HSE06@PBE predicts that a two-dimensional (2D) nanosheet of Sn3CdO4 has a calculated min. direct gap of 2.682 eV.

vdW-DF predicts that Si2CGe in P3m1 has a calculated band gap of 0.00 eV.

GGA-PBEsol predicts that vacancy-ordered double perovskite PtCs2I6 (+2.4% biaxial strain in the (111) plane, other dimensions held) has a calculated band gap of 0.48 eV. Experiment gives unstrained PtCs2I6 (Fm-3m) an optical gap of 1.3 eV (powder, UV-vis-NIR with integrating sphere).

PET-OMAD-S+D3(BJ) (machine-learned potential) gives AlGa2Sc2N5 in R3m (remark: without LO-TO splitting) a highest optical phonon frequency at Γ of 726 1/cm.

PET-MAD-S 1.6 (machine-learned potential) gives Hf3ZrCN3 in Pmm2 (-2% biaxial strain in the (001) plane) a strain energy per atom of 14.51 meV atom⁻¹ and an average in-plane normal stress (+ tensile, − compressive) of -10.02 GPa.

PET-OMat-S (machine-learned potential) gives Pb3HgSTe3 in Pmm2 a bulk modulus K of 27 GPa.

LDA predicts that Al2NiTa in I-4m2 (+3% uniaxial strain along [110], other dimensions held) has a N(E) within ~0.2 eV of E_F of 0.764 states/eV per atom, a mean Fermi speed of 3.142 10⁵ m/s and a strain energy per atom of 11.63 meV atom⁻¹.

GGA-PBE predicts that Ni12Nd2P7 in P-6 has a formation energy from the elements of -0.75 eV/atom.

LAK gives InSc2N3 in C2/m (C2/m order with 50% unlike pairs) (remark: doubtful: it includes the strain energy of another functional's geometry) a formation energy from the elements of -1.35 eV/atom.

GGA-PBEsol gives a sheet of NbMoS4 a work function φ of 6.05 eV.

EAM (force field) gives Pd5CoFe2 in P4/mmm (+0.75% biaxial strain in the (100) plane) a strain energy per atom of 1.356 meV atom⁻¹ and an average in-plane normal stress (+ tensile, − compressive) of 2.108 GPa.

GGA-PBE gives YKS2 in R-3m (+1.5% uniaxial strain along [1-100]) a strain energy per atom of 1.340 meV atom⁻¹ and an applied uniaxial stress (σ > 0 for tension) of 1.143 GPa.